DFT results

Cd2Mg2SSe3 (P3m1) by PET-OMAD-S (machine-learned potential) -> elastic constant C44 12.02 GPa, Poisson's ratio (Hill average) 0.377, longitudinal speed of sound in a polycrystal 4.005 km/s, transverse speed of sound in a polycrystal 1.781 km/s, elastic Debye temperature 201.3 K
Mg4Rb2KCsP4 (#107), +2% biaxial strain in the (100) plane, other dimensions held by DFT (PBEsol) -> static dielectric constant 12.0
SnAgMg6 (#123), on the lattice of Mg6InSn by r2SCAN meta-GGA -> density of states within about 0.2 eV of the Fermi level 0.330 states/eV per atom
GeGaSbSe (#156) by r2SCAN+D3(BJ)-ATM -> volume 27.5 Å³ per atom
argutite (GeO2), +3.6% shear strain between [001] and [100] by DFT (PBEsol) -> static dielectric constant 14.3 [experiment: unstrained GeO2 (P42/mnm): static permittivity = 14.5 (single crystal, in the basal plane, infrared reflectance)]
InNi2Mg (#194) by r2SCAN meta-GGA -> resistivity from phonons at 300 K (in the basal plane) 12.33 μΩ cm, resistivity from phonons at 300 K (along c) 10.68 μΩ cm, electron-phonon coupling constant λ 0.347, electrons' mean free path at 300 K 8.994 nm
NbSc2SiO7 (#8) by TPSS (remark: doubtful: a missing or small moment may come from starting with too little spin, or none) -> density of states within about 0.4 eV of the Fermi level 0.367 states/eV per atom
CuTeF6 (#225) by DFT-LDA -> density of states within about 0.2 eV of the Fermi level 0.201 states/eV per atom
La2CN2O2 (#164) by SevenNet-0 (machine-learned potential) (remark: without LO-TO splitting) -> highest zone-center phonon frequency 2108 cm⁻¹
SiCl3 (#148) by rVV10 -> formation energy -1.29 eV per atom
Cu3Sn (Pm-3m) by HSE06 hybrid DFT -> density of states within about 0.4 eV of the Fermi level 0.241 states/eV per atom, highest zone-centre vibration of the computed cell 208.3 cm⁻¹
NbAsP (#12), +3.6% shear strain between [001] and [010] by r2SCAN meta-GGA -> mean distance to the nearest neighbour 2.533 Å, shortest distance from As to its first shell of neighbours 2.399 Å, longest distance from As to its first shell of neighbours 2.800 Å
Ni2C (#140), at 8 GPa by HSE06 hybrid DFT (remark: without LO-TO splitting) -> highest zone-center phonon frequency 503 cm⁻¹
In3Al2As2Bi3 (Imm2) by PET-OMAD-S+D3(BJ) (machine-learned potential) (remark: without LO-TO splitting) -> highest zone-center phonon frequency 314 cm⁻¹
ZrTi3Hf2N6 (#164) by DFT (PBEsol) -> resistivity at 300 K 18.0 μΩ cm
NbMo2Si2 (#127) by HSE06 hybrid DFT -> computed band gap 0.00 eV
Ga6AuLa (#123) by HSE06 hybrid DFT (remark: without LO-TO splitting) -> highest zone-center phonon frequency 255 cm⁻¹
ordered ZnS0.25Se0.75 (#121), +2% uniaxial strain along [001], other dimensions held by DFT (PBEsol) -> lowest optical phonon at the zone centre (negative if imaginary) 73.21 cm⁻¹, mean electronic relative permittivity 7.129, long-wavelength refractive index (mean over directions) 2.670
Zn4Hg3CdTe8 (#156) by DFT (PBEsol) -> elastic constant C44 15.40 GPa, Poisson's ratio (Hill average) 0.328, longitudinal speed of sound in a polycrystal 3.196 km/s, transverse speed of sound in a polycrystal 1.617 km/s, elastic Debye temperature 171.7 K
PbGe2Br6 (#12) by DFT-LDA (remark: doubtful: it relaxed to a cell whose proportions differ from the given one's by over 8%) -> bulk modulus 12 GPa
PdPtSe4 (#12), -1.5% biaxial strain in the (100) plane by r2SCAN+D3(BJ) -> density of states within about 0.2 eV of the Fermi level 0.294 states/eV per atom, energy relative to the unstrained cell 4.757 meV/atom, mean in-plane stress, positive in tension -2.534 GPa
Sn3Co6Zr2Hf (#71) by PBEsol+DMFT -> largest lasting moment of a d shell in the paramagnet 0.602 μB, largest instantaneous moment of a d shell 1.463 μB, mass enhancement of the quasiparticles 2.170
AgCa2LiF6 (#146) by DFT (PBEsol) -> lowest optical phonon at the zone centre (negative if imaginary) 54.41 cm⁻¹, mean electronic relative permittivity 2.418, long-wavelength refractive index (mean over directions) 1.555, birefringence (extraordinary less ordinary index) -0.008
AsSeCl (P63mc) by PET-MAD-S 1.6+D3(BJ) (machine-learned potential) -> elastic constant C44 13.34 GPa, Poisson's ratio (Hill average) 0.233
IrSi2 (#189) by HSE06 hybrid DFT -> volume 13.6 Å³ per atom
Ni4Au (R-3m), at 2 GPa by PBEsol+DMFT -> computed band gap 0.00 eV
CoGe2I6 (#12) by rVV10 -> computed band gap 0.15 eV
epsilon-SnAg3, +2% biaxial strain in the (001) plane by MACE-MPA-0 (machine-learned potential) -> volume 19.8 Å³ per atom [experiment: unstrained SnAg3 (Pmmn): volume = 18.49 Å³/atom (diffraction)]
ZnSeF (#5) by r2SCAN+D3(BJ)-ATM -> volume 20.2 Å³ per atom
NaYSTe (#65) by MACE-MPA-0 (machine-learned potential) -> formation energy -1.52 eV per atom
Zr3Lu (#25) by DFT (PBEsol) -> transverse speed of sound in a polycrystal 2.398 km/s, elastic Debye temperature 277.8 K
Al3PdSr (#107) by vdW-DF3-opt1 (remark: without LO-TO splitting) -> highest zone-center phonon frequency 310 cm⁻¹